Calculated properties

crystal & space group & theory & volume [Å³ per atom] & experiment \\
\hline
CdTe & Pm-3n & r²SCAN+rVV10 & 43.3 & CdTe (F-43m): volume = 34.01 Å³/atom (diffraction) \\
NaTi3W2Fe2Co3As6 & P3m1 & r2SCAN & 15.8 & - \\
gamma-MgAgSb & - & r2SCAN & 24.6 & MgAgSb (I-4c2): volume = 22.27 Å³/atom (diffraction) \\
V4CN2 & Cmmm & r2SCAN & 9.6 & - \\
HfWO5 & P-1 & r²SCANh & 12.1 & - \\
Na5Ca4(AsO4)4F & I-4 & r2SCAN & 13.1 & - \\
NiWB2O7 & P1 & r²SCAN+U & 9.3 & - \\
Ra(N3)F & P4/nmm & HSE06 & 18.2 & - \\
wurtzite-derived Mg2SbN3 & - & rev-vdW-DF2 & 13.7 & - \\
KCuTe2Se2 & P212121 & r2SCAN & 29.8 & - \\
Hf2Nb5Co & P4/mmm & r2SCAN & 18.0 & - \\
Cu2SiSe3 & Imm2 & r²SCAN+rVV10 & 20.4 & - \\
ZnGa3Al2As6 & P31m & r2SCAN & 22.7 & - \\
HfZrAl6 & I4mm & PBEsol & 16.9 & - \\
Zr7TiNi4 & Imma & r2SCAN & 18.1 & - \\
K5(O2)Br3 & P4/mbm & r²SCAN+rVV10 & 29.0 & - \\